MgS (F-43m, No. 216) was studied in revPBE, where its calculated minimum direct band gap equals 3.434 eV. NiCo2Si6 (P-3m1, No. 164) (under 4 GPa pressure) was studied in GFN1-xTB (tight binding), where its V/N equals 13.6 A^3/atom. Within MACE-MPA-0 (machine-learned potential), ZnS (P63mc, No. 186) (+1.5% equibiaxial strain in (0001)) is found to have a V/N of 20.6 A^3/atom. In experiments on unstrained ZnS (10-layer polytype, P63mc), the volume is 19.76 Å³/atom (diffraction). Within HSE06@PBE, SnSiO4 (I-4, No. 82) (-0.5% equibiaxial strain in (110)) is found to have a calculated minimum direct band gap of 5.364 eV. Within r2SCAN+rVV10, BiLi2SbO6 (P4/m, No. 83) (under 6 GPa pressure) is found to have a calculated minimum direct band gap of 0.989 eV. alpha-AlTi3C2 was studied in PET-OMat-S (machine-learned potential), where its V/N equals 12.8 A^3/atom. Within PBEsol, AlB2-type NbB2 (P6/mmm, No. 191) (+1.2% equibiaxial strain in (0001)) is found to have a V/N of 9.2 A^3/atom. Within HSE06@PBE, B2AsSb (R3m, No. 160) is found to have a calculated minimum direct band gap of 2.011 eV. Al5InN6 (Cm, No. 8) ([100] axis strained uniaxially by -0.5%) was studied in PBEsol, where its effective mass of electrons equals 0.29 m_e. Within r2SCAN+D3(BJ), ReWS2Se2 (P-6m2, No. 187) is found to have a density of states within about 0.2 eV of the Fermi energy of 0.374 states/eV per atom. Cs2Ge2Br3I3 (Pmmm, No. 47) (under 0.5 GPa pressure) was studied in PBE, where its V/N equals 38.7 A^3/atom. palmierite-type Sr3P2O8 ([11-20] axis strained uniaxially by +2%) was studied in MACE-MPA-0+D3(BJ) (machine-learned potential), where its V/N equals 13.0 A^3/atom. When unstrained Sr3P2O8 (R-3m) is measured, the volume is 12.69 Å³/atom (diffraction). Ta3WS3Se5 (Pm, No. 6) was studied in PBE+D3(BJ), where its mean bond length between the Ta site and its 6 nearest neighbours equals 2.533 Å. Within HSE06@PBE, a sheet of Sn4S5Se3 (+4.8% biaxial strain in its plane) is found to have a calculated minimum direct band gap of 1.949 eV. Within PBEsol, a 2D slab of W4Te3S5 is found to have a density of states within about 0.2 eV of the Fermi energy of 0.237 states/eV per atom. Within PBEsol, ZnMgO2 (C2/m, No. 12) (remark: doubtful) is found to have a harmonic average of the effective mass of holes over crystal directions of 0.937 m_e.